Calculated properties

[GGA-PBEsol] cubic boron arsenide in F-43m: calculated electronic band gap = 1.08 eV; vs experiment: band gap = 1.82 eV (zincblende)
[GGA-PBEsol] PrFe2 in Fd-3m (remark: doubtful): average volume per atom = 14.5 Å³ per atom
[GGA-PBEsol] SrLaAg2Sb2 in P-3m1: lowest q = 0 optical phonon frequency ν_opt (minus sign if imaginary) = 54.54 cm⁻¹, basal-plane resistivity due to electron-phonon scattering at 300 K = 46.18 uOhm cm, ρc (phonon-limited, 300 K) = 172.3 uOhm cm, electron-phonon coupling parameter = 0.344, electronic mean free path ℓ at 300 K = 5.138 nm
[r²SCAN] ordered Ba0.5Sr0.5Te in R-3m, -1.5% strain applied along the [11-20] axis: ΔE vs. the undeformed cell = 1.209 meV per atom, longitudinal stress in uniaxial tension (+) or compression (−) = -0.632 GPa
[HSE] Al4AsS3 in I4/mmm: average volume per atom = 17.2 Å³ per atom
[optB88-vdW] Ir6Zn3ZrAl2 in Immm, (100) biaxial strain, ε∥ = +1.5%, ε⊥ = 0: DOS near EF (about ±0.4 eV) = 0.251 states/eV per atom
[GGA-PBEsol] AlVO4 in F-43m: average electron effective mass = 3.32 m₀
[r²SCAN] magnesium orthogermanate in I-42d: average volume per atom = 12.1 Å³ per atom; vs experiment: Mg2GeO4 (Fd-3m): volume = 10.01 Å³/atom (diffraction)
[r²SCAN] BaNbP2O8 in C2/m, +0.75% uniaxial strain along [100] (remark: doubtful: a missing or small moment may come from starting with too little spin, or none): DOS near EF (about ±0.4 eV) = 0.435 states/eV per atom
[r²SCAN] MgZnCdS3 in P1: bulk modulus B0 = 65 GPa
[GGA-PBEsol] Mg2NF in I41/amd, biaxial ε∥ = +1%, (110) plane: average volume per atom = 11.1 Å³ per atom; vs experiment: unstrained Mg2NF (I41/amd): volume = 11.00 Å³/atom (diffraction)
[DFT-LDA] Ti7TaC4 in R3m: heat of formation = -0.72 eV/atom
[PBE0-1/3] ordered GaP0.5As0.5 in P3m1, +3.38% [11-20]/[1-100] shear strain: calculated lowest direct bandgap = 2.620 eV; vs experiment: GaP0.5As0.5 (alloy, F-43m): smallest direct gap = 2.04 eV (polycrystal, 1e+17 carriers per cm³, 300 K, electroreflectance)
[BEEF-vdW] Be2Zn2SeS3 in C2: heat of formation = -0.91 eV/atom
[HSE06+D3(BJ)] WSCl4 in P-1, at 0.5 GPa: calculated electronic band gap = 2.73 eV
[r²SCAN] Ba2CuIn in Fm-3m: heat of formation = -0.14 eV/atom
[HSE] Ni2Zn2Ge in P-3m1: C44 = 51.06 GPa, Voigt-Reuss-Hill Poisson ratio ν_VRH = 0.317, longitudinal wave speed cL in a polycrystal = 5.080 km s⁻¹, transverse acoustic velocity vT in polycrystalline form = 2.632 km s⁻¹, elastic Debye temperature θD = 367.1 K
[HISS] ordered Sn0.5Ge0.125Si0.375 in R3m (remark: without LO-TO splitting): highest-frequency Γ mode without LO–TO splitting = 478 cm⁻¹
[HSE] Li2MgCl2Br2 in Cmmm: heat of formation = -1.83 eV/atom
[GGA-PBEsol] MgTaN2 in P4/mmm: intrinsic resistivity at 300 K = 12.5 uOhm cm
[GGA-PBEsol] BaGeN in R-3m: average volume per atom = 23.8 Å³ per atom
[r²SCAN] Ti2ZrC in C2/m: average Zr-site bond length (10 nearest neighbors) = 3.087 angstrom
[PBEsol+SOC] Nb3CoAl3Ga2 in P-62m: DOS near EF (about ±0.2 eV) = 0.912 states/eV per atom, maximum atom-resolved spin moment = 0.412 Bohr magnetons, maximum absolute m_orb over all atomic sites = 0.018 Bohr magnetons
[rMS-RPBEl] ordered CdPbS0.5Se1.5 in P3m1: heat of formation = -0.41 eV/atom